Relaxed structures from a DFT study of InP (F-43m) with Hg on 1.56% of the In sites (3.1×10²⁰ cm⁻³); periodic array of neutral dopants, at the undoped r2SCAN+rVV10 lattice

They can include metastable forms, forms that only their symmetry keeps from distorting, and reference structures, such as a clean host or a free molecule. Many lattices were held, and may come from another functional.

A doped cell (1 Hg, 63 In and 64 P atoms), relaxed in r2SCAN on the undoped crystal's lattice:
128
Lattice="0 11.7714 11.7714 11.7714 0 11.7714 11.7714 11.7714 0" pbc="T T T"
Hg 0 0 0
In 2.931 2.931 0.017
In 5.886 5.886 0.002
In 8.841 8.841 0.017
P 1.47 1.47 1.47
P 4.416 4.416 1.47
P 7.355 7.355 1.47
P 10.301 10.301 1.47
In 2.931 0.017 2.931
In 0.017 2.931 2.931
In 5.883 2.943 2.943
In 2.943 5.883 2.943
In 8.828 5.888 2.943
In 5.888 8.828 2.943
In 11.755 8.841 2.931
In 8.841 11.755 2.931
P 4.416 1.47 4.416
P 1.47 4.416 4.416
P 7.357 4.414 4.414
P 4.414 7.357 4.414
P 10.301 7.355 4.416
P 7.355 10.301 4.416
P 13.243 10.3 4.408
P 10.3 13.243 4.408
In 5.886 0.002 5.886
In 2.943 2.943 5.883
In 8.828 2.943 5.888
In 0.002 5.886 5.886
In 5.886 5.886 5.886
In 11.77 5.886 5.886
In 2.943 8.828 5.888
In 8.828 8.828 5.883
In 14.711 8.831 5.882
In 5.886 11.77 5.886
In 11.771 11.771 5.877
In 8.831 14.711 5.882
P 7.355 1.47 7.355
P 4.414 4.414 7.357
P 10.301 4.416 7.355
P 1.47 7.355 7.355
P 7.357 7.357 7.357
P 13.244 7.356 7.356
P 4.416 10.301 7.355
P 10.301 10.301 7.356
P 16.187 10.299 7.356
P 7.356 13.244 7.356
P 13.242 13.242 7.356
P 10.299 16.187 7.356
In 8.841 0.017 8.841
In 5.888 2.943 8.828
In 11.755 2.931 8.841
In 2.943 5.888 8.828
In 8.828 5.883 8.828
In 14.711 5.882 8.831
In 0.017 8.841 8.841
In 5.883 8.828 8.828
In 11.771 8.827 8.827
In 17.661 8.831 8.831
In 2.931 11.755 8.841
In 8.827 11.771 8.827
In 14.715 11.772 8.827
In 5.882 14.711 8.831
In 11.772 14.715 8.827
In 8.831 17.661 8.831
P 10.301 1.47 10.301
P 7.355 4.416 10.301
P 13.243 4.408 10.3
P 4.416 7.355 10.301
P 10.301 7.356 10.301
P 16.187 7.356 10.299
P 1.47 10.301 10.301
P 7.356 10.301 10.301
P 13.243 10.3 10.3
P 19.134 10.3 10.3
P 4.408 13.243 10.3
P 10.3 13.243 10.3
P 16.187 13.242 10.301
P 7.356 16.187 10.299
P 13.242 16.187 10.301
P 10.3 19.134 10.3
In 8.841 2.931 11.755
In 5.886 5.886 11.77
In 11.771 5.877 11.771
In 2.931 8.841 11.755
In 8.827 8.827 11.771
In 14.715 8.827 11.772
In 5.877 11.771 11.771
In 11.771 11.771 11.771
In 17.665 11.771 11.771
In 8.827 14.715 11.772
In 14.715 14.715 11.771
In 11.771 17.665 11.771
P 10.3 4.408 13.243
P 7.356 7.356 13.244
P 13.242 7.356 13.242
P 4.408 10.3 13.243
P 10.3 10.3 13.243
P 16.187 10.301 13.242
P 7.356 13.242 13.242
P 13.243 13.243 13.243
P 19.134 13.243 13.243
P 10.301 16.187 13.242
P 16.187 16.187 13.244
P 13.243 19.134 13.243
In 8.831 5.882 14.711
In 5.882 8.831 14.711
In 11.772 8.827 14.715
In 8.827 11.772 14.715
In 14.715 11.771 14.715
In 11.771 14.715 14.715
In 17.661 14.711 14.711
In 14.711 17.661 14.711
P 10.299 7.356 16.187
P 7.356 10.299 16.187
P 13.242 10.301 16.187
P 10.301 13.242 16.187
P 16.187 13.244 16.187
P 13.244 16.187 16.187
P 19.129 16.186 16.186
P 16.186 19.129 16.186
In 8.831 8.831 17.661
In 11.771 11.771 17.665
In 14.711 14.711 17.661
In 17.657 17.657 17.657
P 10.3 10.3 19.134
P 13.243 13.243 19.134
P 16.186 16.186 19.129
P 19.129 19.129 19.129
